Calculated properties

Q: What does DFT-r2SCAN give for Na4FeH6 (space group P4/mnc, tetragonal)?
A: The mean atomic volume is 12.3 Å³/atom.

Q: What does DFT-r2SCAN give for Y3Ni2Ge3 (space group Cmcm, orthorhombic)?
A: The mean atomic volume is 19.0 Å³/atom.

Q: What does DFT-r2SCAN give for AcNpO5 (space group Immm, orthorhombic)?
A: The mean atomic volume is 18.1 Å³/atom.

Task: estimate the DFT-r2SCAN result for MnAl2 (space group Cmcm, orthorhombic).
Answer: mean atomic volume 14.1 Å³/atom

Q: What does DFT-r2SCAN give for MgAuIn (space group F-43m, cubic)?
A: The mean atomic volume is 22.4 Å³/atom.

Q: What does DFT-r2SCAN give for one-dimensional long-period superstructure PdCu3 (space group P4/mmm, tetragonal)?
A: The mean atomic volume is 12.4 Å³/atom.
When PdCu3 (P4mm) is measured, the volume is 12.61 Å³/atom (diffraction).

Task: estimate the r2SCAN+rVV10 result for Pb(H2SO4)(HSO4)2 (space group P-1).
Answer: mean atomic volume 11.8 Å³/atom

Q: What does DFT-r2SCAN give for La2Mn3FeSi4 (space group P-4m2)?
A: The mean atomic volume is 17.9 Å³/atom.

Task: estimate the r2SCAN+U result for SrAcNiO4 (space group I4mm, tetragonal).
Answer: mean atomic volume 13.6 Å³/atom

Q: What does DFT-r2SCAN give for Na2LiVS4 (space group Pmn21, orthorhombic)?
A: The mean atomic volume is 22.6 Å³/atom.

Task: estimate the DFT-r2SCAN result for Li2TiN2 (space group P-3m1).
Answer: mean atomic volume 8.7 Å³/atom

Q: What does DFT-r2SCAN give for Sr2CaSn5 (space group Cmcm, orthorhombic)?
A: The mean atomic volume is 30.5 Å³/atom.

Task: estimate the r2SCAN+rVV10 result for SrYAuTe2S (space group Cmcm, orthorhombic).
Answer: mean atomic volume 27.2 Å³/atom

Task: estimate the DFT-r2SCAN result for Hf3ZrAl8 (space group P3m1).
Answer: mean atomic volume 17.2 Å³/atom

Task: estimate the r2SCAN+rVV10 result for CsRbK2OI2 (space group I4mm, tetragonal).
Answer: mean atomic volume 37.5 Å³/atom

Q: What does DFT-r2SCAN give for Na4LiCuF8 (space group Cmmm, orthorhombic)?
A: The mean atomic volume is 13.1 Å³/atom.